Simulation summary

* CdNTe3 (C2/m): MACE-MPA-0 (machine-learned potential) (remark: doubtful: it includes the strain energy of another functional's geometry) formation energy 0.41 eV per atom
* tetragonal Cr3GaInMn (P4mm, tetragonal): PET-OMat-S (machine-learned potential) volume 13.5 Å³ per atom
* MoW3 (Fm-3m), +2% biaxial strain in the (001) plane, other dimensions held: PET-MAD-S 1.6 (machine-learned potential) energy relative to the unstrained cell 19.99 meV/atom, mean in-plane stress, positive in tension 9.765 GPa
* AlNbP2Cl2 (P2/m): DFT (PBE) formation energy -0.48 eV per atom
* LaSc2SbO6 (R32): SevenNet-0 (machine-learned potential) lowest optical phonon at the zone centre (negative if imaginary) -128.7 cm⁻¹
* hexagonal NTa (P6_3/mmc, hexagonal): PET-OMAD-S (machine-learned potential) volume 10.4 Å³ per atom; vs experiment: volume = 9.89 Å³/atom (diffraction)
* Ga2NTe (R-3m): DFT (PBE) density 6.589 g/cm³, mean distance to the nearest neighbour 2.484 Å, lattice constant a 3.247 Å, lattice constant c 23.28 Å, mean distance from the Ga site to its 3 nearest neighbours 2.229 Å
* hexagonal AlBi3Sc2 (P-6m2, hexagonal): r²SCAN+rVV10 volume 27.2 Å³ per atom
* Zr4CoAs (P4/mcc): DFT (PBE) lattice constant a 6.488 Å, lattice constant c 5.517 Å
* rhombohedral ordered Ge2Sn0.5Si0.5N4 (R3m, rhombohedral), ε_biax = +1% in the (0001) plane: HSE06+D3(BJ) calculated smallest direct gap 2.750 eV
* cubic AgF6InRb2 (Fm-3m, cubic): DFT (PBEsol) electron effective mass 0.45 electron masses
* Sc3InAl2N6 (Amm2): hybrid DFT (HSE06) calculated smallest direct gap 2.459 eV
* BaLi2Se2 (I4/mmm): DFT (r2SCAN) volume 23.4 Å³ per atom
* CsCl-type FeTi: PW91 volume 12.8 Å³ per atom; vs experiment: volume = 13.18 Å³/atom (diffraction)
* monoclinic CoCuNi (Cm, monoclinic), -1% uniaxial deformation along [010]: MACE-MPA-0 (machine-learned potential) volume 11.2 Å³ per atom
* SnCdO2 (P4mm): DFT-LDA calculated band gap 0.34 eV